{"compound": "ordered Zr0.5Ti0.5WN2", "space_group": "I-4m2", "method": "r2SCAN meta-GGA", "density of states within about 0.2 eV of the Fermi level [states/eV per atom]": 0.522}
{"compound": "HgF2", "space_group": "Fm-3m", "system": "at 6 GPa", "method": "PBE+SOC", "hole mass (harmonic mean over directions) [m_e]": 2.132}
{"compound": "technetium (Tc)", "space_group": "Fm-3m", "method": "PET-OMAD-S (machine-learned potential)", "shear modulus (Hill average) [GPa]": 98.40, "Young's modulus (Hill average) [GPa]": 262.8, "elastic constant C11 [GPa]": 349.1, "elastic constant C12 [GPa]": 225.0, "elastic constant C44 [GPa]": 134.1, "Poisson's ratio (Hill average)": 0.336, "lab value": "Tc (hcp, P63/mmc): shear modulus 124 GPa (polycrystal, 78 K), Young's modulus 322 GPa (polycrystal, 298 K), Poisson's ratio 0.31"}
{"compound": "sinoite (disilicon dinitride oxide)", "system": "at 8 GPa", "method": "PBE+D3(BJ)", "computed band gap [eV]": 5.63}
{"compound": "elemental iron (Fe)", "space_group": "Fm-3m", "method": "PET-OMAD-S (machine-learned potential)", "volume [Å³ per atom]": 9.9, "lab value": "volume 11.58 Å³/atom (diffraction)"}
{"compound": "δ′-niobium(III) nitride", "system": "+1% biaxial strain in the (0001) plane", "method": "PET-MAD-S 1.6 (machine-learned potential)", "volume [Å³ per atom]": 10.9, "lab value": "unstrained NbN (P63/mmc): volume 10.55 Å³/atom (diffraction)"}
{"compound": "ordered Sc0.5Al0.5N", "space_group": "P3m1", "system": "+0.8% biaxial strain in the (0001) plane", "method": "SevenNet-l3i5 (machine-learned potential)", "lowest optical phonon at the zone centre (negative if imaginary) [cm⁻¹]": 195.8}
{"compound": "ordered HfTa0.5Nb0.5C2", "space_group": "P4/mmm", "method": "DFT (PBE)", "computed band gap [eV]": 0.00}